Calculated properties

When Th<sub>3</sub>MgRh<sub>2</sub>Pb<sub>3</sub> (P6<sub>3</sub>mc, No. 186) is calculated with r²SCAN, the mean atomic volume is 26.7 A^3/atom.
We ran r²SCAN on NaEuIr<sub>4</sub>P<sub>4</sub> (P4/mmm, No. 123) and found that its mean atomic volume is 16.9 A^3/atom.
We ran GGA-PBE on BaVNiAs2 (P4/nmm) and found that its mean atomic volume is 20.8 A^3/atom.
We ran r²SCAN on Tm<sub>2</sub>CdS<sub>4</sub> thiospinel and found that its mean atomic volume is 24.5 A^3/atom.
We ran GGA-PBE on La2SnCl2 (P-3m1) and found that its mean atomic volume is 31.3 A^3/atom.
When RbAlW<sub>2</sub>O<sub>8</sub> (P-3m1, No. 164) is calculated with r²SCAN, the mean atomic volume is 16.8 A^3/atom.
We ran HSE on BiOF (C2/m, No. 12) and found that its mean atomic volume is 17.4 A^3/atom. In experiments on BiOF (P4/nmm), the volume is 14.66 Å³/atom (diffraction).
We ran r²SCAN on ScHf<sub>2</sub>NbAu<sub>2</sub> (P4/mmm, No. 123) and found that its mean atomic volume is 19.6 A^3/atom.
We ran r2SCAN+U on perovskite LuCrO<sub>3</sub> and found that its mean atomic volume is 10.6 A^3/atom.
We ran optB86b-vdW on KCaAs (P63/mmc) and found that its mean atomic volume is 26.4 A^3/atom.
We ran r²SCAN on NaHF2 (R-3m) and found that its mean atomic volume is 11.6 A^3/atom. Experiment gives it a volume of 11.98 Å³/atom (diffraction).
We ran r2SCAN+U+rVV10 on VBr<sub>3</sub> (C2/c, No. 15) and found that its mean atomic volume is 28.3 A^3/atom.
We ran r²SCAN on Gd2Cl3 (C2/m) and found that its mean atomic volume is 27.4 A^3/atom. Experiment gives it a volume of 26.74 Å³/atom (diffraction).
When AgBiF<sub>7</sub> (Imma, No. 74) is calculated with r2SCAN+rVV10, the mean atomic volume is 17.0 A^3/atom.
We ran GGA-PBE on Cs<sub>4</sub>SrMnTe<sub>4</sub> (I222, No. 23) and found that its mean atomic volume is 49.6 A^3/atom.
When Hf<sub>6</sub>Ni<sub>7</sub>Be<sub>16</sub> (Fm-3m, No. 225) is calculated with r²SCAN, the mean atomic volume is 11.2 A^3/atom.